Simulation summary

| Crystal | Symmetry | Case | Theory | Result | observed |
|---|---|---|---|---|---|
| BN (boron nitride) | Fm-3m | - | PBE0@PBE | theoretical electronic band gap 2.7 eV | BN (h-BN, P63/mmc): band gap 5.97 eV (approximate) |
| weberite-type Y3TaO7 | C222_1 | -2% uniaxial strain parallel to [010] | CHGNet 0.3.0 (machine-learned potential) | E_strained − E_unstrained 3.126 meV/atom; uniaxial stress (tension positive) -3.627 GPa | - |
| SrAl2ZrO6 | P4/mmm | - | SevenNet-l3i5 (machine-learned potential) | arithmetic mean of the Voigt and Reuss shear moduli 112.5 GPa; Hill Young's modulus EH 281.5 GPa; elastic constant C11 300.4 GPa; elastic constant C12 142.1 GPa; elastic constant C13 114.0 GPa; elastic constant C33 353.3 GPa | - |
| TaW2 | Fmmm | +1.5% biaxial strain in (001), no Poisson relaxation | SevenNet-0 (machine-learned potential) | E_strained − E_unstrained 12.84 meV/atom; average of the two in-plane principal stresses (tension taken as positive) 7.856 GPa | - |
| alpha-trisilicon tetranitride | - | +1.8% shear, axes [0001] and [1-100] | GFN1-xTB (tight binding) | E_strained − E_unstrained 0.949 meV/atom; shearing stress 1.479 GPa | - |
| Ba2FeNbO6 (barium ferroniobate) | P4/mmm | +1.2% shear, axes [100] and [001] | SevenNet-l3i5 (machine-learned potential) | E_strained − E_unstrained 0.536 meV/atom; shearing stress 1.022 GPa | - |
| NaTl-type LiIn | - | - | GGA-PBE | V/N 20 Å^3/atom | volume 19.53 Å³/atom (diffraction) |
| CuSnO2 | P4mm | - | LDA | average electron speed at the Fermi level 3.589 10⁵ m/s | - |